First-principles data

According to TM, the tetragonal Mn2YSi2 (100) surface (#139) (3.8 Å thick layer) has a net magnetic moment of 1.09 μB per atom. According to r2SCAN+SOC, Ge substituting for In (site 1 of 3) in Pt3In2 (P63/mmc) (1 in 16) (remark: doubtful: it includes the strain energy of another functional's geometry) has a substitution energy of 0.59 eV. At the MS-B86bl level, P substituting for Bi in BaZn2Bi2 (I4/mmm) (25% P) (remark: doubtful) shows a density of states within about 0.4 eV of the Fermi level of 0.284 states/eV per atom. At the PET-OMat-S (machine-learned potential) level, tetragonal Mn5B2Ge (#140) shows a bulk modulus of 175 GPa. At the r2SCAN meta-GGA level, vacancy-ordered double perovskite cesium hexachlorotellurate (#225) shows a lattice constant a of 10.54 Å. As measured, it has a = 10.445 Å. According to vdW-DF, cubic AlPtW6 (#200) (remark: doubtful: it includes the strain energy of another functional's geometry) has a formation energy of 0.00 eV per atom. According to r2SCAN+rVV10, a Rb substitutional on Sr (Rb(Sr)) in Sr-åkermanite (strontium magnesium disilicate) (substituted fraction x = 1/8) has a calculated widest gap near the Fermi level of 5.129 eV and a calculated gap between filled and empty levels of 0.000 eV. As measured, undoped Sr2MgSi2O7 (P-421m) has an optical gap of 7.0 eV (roughly, between 10 K and room temperature, from the excitation spectra of Eu²⁺). At the r2SCAN+D3(BJ) level, a H substitutional on O (H(O)) (2-fold site) in monoclinic KN2O2SF5 (#11) (substituted fraction x = 1/8) shows a lattice constant a of 5.142 Å, a lattice constant b of 5.445 Å, a lattice constant c of 10.55 Å, a mean distance from the doped site to its nearest neighbour of 1.038 Å and a change in volume per atom of 2.183 %.